We ran HSE12s on BaZrCo2 (space group P4/mmm) (remark: doubtful) and found that its lowest optical-branch frequency at the BZ center (negative for an imaginary mode) is 65.95 1/cm.

We ran r2SCAN+D3(BJ)-ATM on K2CdSiO4 (space group I-4) and found that its formation enthalpy is -2.24 eV/atom.

When chalcopyrite silver thioaluminate (space group I-42d) (+1% uniaxial strain along [001]) is calculated with DFT-HSE06, the calculated band gap Eg is 3.17 eV. Measurements on unstrained AgAlS2 (I-42d) find a band gap of 3.13 eV (single crystal, room-temperature gap).

We ran DFT-PBEsol on La2RuAgC (space group P4/mmm) and found that its average DOS within approximately ±0.2 eV of the Fermi level is 0.529 states/eV per atom, its Voigt–Reuss–Hill shear modulus is 38.91 GPa, its Young's modulus (Voigt–Reuss–Hill average) is 103.3 GPa, its second-order elastic constant C11 is 174.3 GPa, its second-order elastic constant C12 is 37.16 GPa and its second-order elastic constant C13 is 44.23 GPa.

We ran DFT-PBEsol on Ca2LaCu (space group P4mm) and found that its Debye temperature (elastic) is 212.0 K.

When cubic rubidium magnesium trichloride is calculated with DFT-r2SCAN, the lattice parameter along the a axis is 5.006 angstrom, the mass per unit volume is 2.861 g/cm³, the average nearest-neighbor distance is 2.710 angstrom and the average distance d_avg from Rb to the 12 nearest atoms is 3.539 angstrom. Experiment gives RbMgCl3 (6H, P63/mmc) a density of 2.77 g/cm³ (single crystal).

We ran PET-OMat-S (machine-learned potential) on Au2PdInSb (space group P3m1) and found that its incompressibility is 78 GPa.

We ran DFT-HSE06 on Al4N3P (space group Pm) (+1.5% biaxial strain in the (001) plane) and found that its average volume per atom is 12.7 Å^3/atom.

We ran DFT-PBEsol on GaAlN2 (space group R3m) (+3.6% biaxial strain in the (0001) plane, other dimensions held) and found that its calculated lowest direct band-gap energy E_dir is 2.064 eV.

When In5NAs3Sb (space group R3m) (at 1 GPa) is calculated with BEEF-vdW, the average volume per atom is 28.1 Å^3/atom.

We ran HSE06+D3(BJ) on In2Al4Se3S3 (space group Cm) and found that its calculated band gap Eg is 2.09 eV.

We ran SG4 on hcp lutecium and found that its average volume per atom is 28.1 Å^3/atom. In the lab, it shows a volume of 29.69 Å³/atom (diffraction).

We ran WC on Mg3HfTi2Ir3Ga3 (space group Imm2) (remark: doubtful: it includes the strain energy of another functional's geometry) and found that its ΔE_mix vs. F-43m MgTiIrGa and F-43m MgHfIrGa is 1.056 meV per atom.

We ran DFT-PBEsol on AlNi2In (space group P63/mmc) (remark: without LO-TO splitting) and found that its top zone-centre optical mode is 348 1/cm.

We ran GFN1-xTB (tight binding) on ZrTi3S8 (space group R-3m) and found that its average volume per atom is 19.7 Å^3/atom.

We ran DFT (LDA) on BiSbS2Te (space group Cm) and found that its incompressibility is 46 GPa.

We ran WC on Mn2CoGa (space group F-43m) (+0.8% biaxial strain in the (111) plane) and found that its average DOS within approximately ±0.2 eV of the Fermi level is 1.360 states/eV per atom, its average Fermi velocity is 1.720 10⁵ m/s, its electron spin polarization in an energy window around EF is -37.19 % and its largest on-site spin moment is 2.894 Bohr magnetons.

When CrCo5 (space group P-62m) (on the lattice of CrIr5) is calculated with DFT-r2SCAN (remark: doubtful: this method may have relaxed the cell to another structure than the given one), the lowest optical-branch frequency at the BZ center (negative for an imaginary mode) is -307.8 1/cm.

We ran MACE-MPA-0 (machine-learned potential) on BaMgZn2 (space group Fm-3m) and found that its average volume per atom is 26.8 Å^3/atom.

We ran optB88-vdW on VAu3 (space group Pm-3m) and found that its Debye temperature (elastic) is 152.5 K.

We ran PBEsol+D3(BJ) on KBaAs (space group F-43m) and found that its lowest optical-branch frequency at the BZ center (negative for an imaginary mode) is 113.5 1/cm.

We ran MS2 on AlNbO4 (space group F-43m) (on the lattice of GaNbO4) and found that its calculated band gap Eg is 5.03 eV.

We ran DFT-r2SCAN on NbTa2W3 (space group P2/m) and found that its formation enthalpy is -0.05 eV/atom.

We ran DFT-PBEsol on SrInAlGe2 (space group P3m1) (remark: without LO-TO splitting) and found that its top zone-centre optical mode is 261 1/cm.